Computed values

CuAlTeSe [Cc] by DFT (r2SCAN) → mean atomic volume 24 Å^3/atom
VNbP [Pnma] by DFT (r2SCAN) (remark: metallic, and in good metals electrons carry most of the heat) → Wiedemann–Franz electronic thermal conductivity at 300 K 20 W m-1 K-1, B/G 1.89, longitudinal sound velocity v_L 7.46 km/s, transverse speed of sound 4.15 km/s, average sound velocity 4.62 km/s, Θ_D 572 K, κ_L,min 1.5 W m-1 K-1
ZnZr3Hf2 [P4/mmm] by DFT (r2SCAN) → bulk modulus 100 GPa
BiSnBa2As [P2_1/m] by r2SCAN+rVV10 → interband absorption edge 0.38 eV, solar absorptance at zero transmittance 63 %, T_lum (film thickness 10 nm) 36 %, spectral width of the hyperbolic regime 0.00 eV, absorptive part ε_2 of the interband dielectric function averaged from 800 to 2500 nm 5.0
Ca5Sn3 [I4/mcm] by DFT (r2SCAN) → interband imaginary permittivity ε″ at 0.5 eV 5.5, interband imaginary permittivity ε″ at 0.75 eV 4.5, interband imaginary permittivity ε″ at 1 eV 6.2, interband imaginary permittivity ε″ at 1.25 eV 9.4, interband imaginary permittivity ε″ at 1.5 eV 12, interband imaginary permittivity ε″ at 2 eV 25
W3VTa4 [Pmmm] by DFT (r2SCAN) → per-atom electron population of the occupied Ta(5d) states 4.0, tantalum 5d band centre (filled states only, Fermi level at zero) -2.12 eV, per-atom electron population of the occupied V(3d) states 3.8, vanadium 3d band centre (filled states only, Fermi level at zero) -1.56 eV, per-atom electron population of the occupied W(5d) states 5.0, tungsten 5d band centre (filled states only, Fermi level at zero) -2.05 eV
HoIr2Si2 [P4/nmm] by DFT (r2SCAN) → optical absorption per unit volume of a small spherical particle in water between 400 and 700 nm 18 μm²/μm³, optical absorption per unit volume of a small spherical particle in water between 700 and 1350 nm 6.6 μm²/μm³
Bi8S3 [R-3m] by r2SCAN+rVV10 → bismuth 6s density of states at the Fermi energy per eV per bismuth atom 0.006, bismuth 6p density of states at the Fermi energy per eV per bismuth atom 0.065, sulfur 3p density of states at the Fermi energy per eV per sulfur atom 0.019
ScSi2 [C2/m] by DFT (r2SCAN) → plasma energy 2.62 eV, rms band velocity at the Fermi level 4.22 ×10⁵ m/s, ρλ 33.3 ×10⁻¹⁶ Ω m², smallest principal plasma frequency 2.41 eV, maximum plasma frequency 2.93 eV, ρλ along the most favorable axis 26.8 ×10⁻¹⁶ Ω m²
Cd6NaF12 [R-3] by DFT (r2SCAN) → bare intraband plasma frequency ħω_p 2.49 eV, minimum principal-axis bare plasma energy ħω_p,min 2.42 eV, first (lowest) plasmon energy 1.73 eV, width Δ(ħω) of the transparency band above the plasmon 5.26 eV, solar absorptance at zero transmittance 62 %, T_lum (film thickness 10 nm) 98 %
InScPbBr6 [P312] by r2SCAN+rVV10 → CBM effective mass 5.50 m_e
PbAu2Y2 [P4_2/mnm] by DFT (r2SCAN) → Fermi-level density of states g(E_F) in the presence of SOC 0.28 per eV per atom
Ga3InSb4 [P-43m] by r2SCAN+rVV10 → V_zz(In) 0.00 ×10²¹ V/m², V_zz(Ga) -0.67 ×10²¹ V/m², (V_xx − V_yy)/V_zz at the Ga site 0.00, Ga quadrupolar coupling magnitude 2.78 MHz, highest nuclear quadrupole resonance frequency of gallium 1.39 MHz, V_zz(Sb) -4.22 ×10²¹ V/m²
Ru2HfSc [P4/mmm] by DFT (r2SCAN) → plasma energy 5.96 eV, rms band velocity at the Fermi level 7.42 ×10⁵ m/s, ρλ 10.8 ×10⁻¹⁶ Ω m², smallest principal plasma frequency 5.87 eV, maximum plasma frequency 6.01 eV, ρλ along the most favorable axis 10.6 ×10⁻¹⁶ Ω m²
AlGa3Ca3 [C2/m] by DFT (r2SCAN) → bare intraband plasma frequency ħω_p 2.86 eV, minimum principal-axis bare plasma energy ħω_p,min 2.34 eV, first (lowest) plasmon energy 12.48 eV, plasmonic quality factor −ε_1/ε_2 at 633 nm 0.06, solar absorptance at zero transmittance 45 %, T_lum (film thickness 10 nm) 26 %
CrMnCo2 [I4/mmm] by DFT (r2SCAN) → absorptive part ε_2 of the interband dielectric function averaged from 800 to 2500 nm 35
Zn8Au2Rh [C2/m] by DFT (r2SCAN) → mean Bader charge on rhodium atoms -0.83 e, mean Bader charge on gold atoms -0.90 e, mean Bader charge on zinc atoms 0.33 e
Cd4MnSeS4 [I-4] by hybrid DFT (HSE06) → computed direct band gap 2.22 eV
Ga2CuSc3 [P-3m1] by DFT (r2SCAN) → scandium 3d density of states at the Fermi energy per eV per scandium atom 0.84, copper 3d density of states at the Fermi energy per eV per copper atom 0.16, gallium 4s density of states at the Fermi energy per eV per gallium atom 0.021, gallium 4p density of states at the Fermi energy per eV per gallium atom 0.21
CaN2 [C2/c] by DFT (r2SCAN) → bulk modulus 77 GPa; vs experiment: CaN2 (I4/mmm): bulk modulus 89 GPa (298 K, synchrotron powder XRD in a diamond-anvil cell)
Co2LaAs2 [I4/mmm] by DFT (r2SCAN) → magnetization M 0.4 μ_B/atom; vs experiment: net moment 0.176 μB/atom (with 1.98 Co atoms per formula unit, at 10 K, from the magnetisation in a field, on a polycrystal)
Ni4TiZrHfAs4 [Pm] by DFT (r2SCAN) → ρλ figure of merit along the worst transport axis 128 ×10⁻¹⁶ Ω m²
Ni2LaCa [Amm2] by DFT (r2SCAN) → per-atom electron population of the occupied La(5d) states 2.5, lanthanum 5d band centre (filled states only, Fermi level at zero) -2.02 eV, per-atom electron population of the occupied La(4f) states 0.2, lanthanum 4f band centre (filled states only, Fermi level at zero) -1.52 eV, per-atom electron population of the occupied Ni(3d) states 9.0, nickel 3d band centre (filled states only, Fermi level at zero) -1.69 eV
Ga3Pt4NiY2 [P-4m2] by DFT (r2SCAN) → nearest-neighbour bond length d(Pt–Ga) 2.44 Å, nearest-neighbour bond length d(Ni–Pt) 2.53 Å, nearest-neighbour bond length d(Y–Pt) 3.07 Å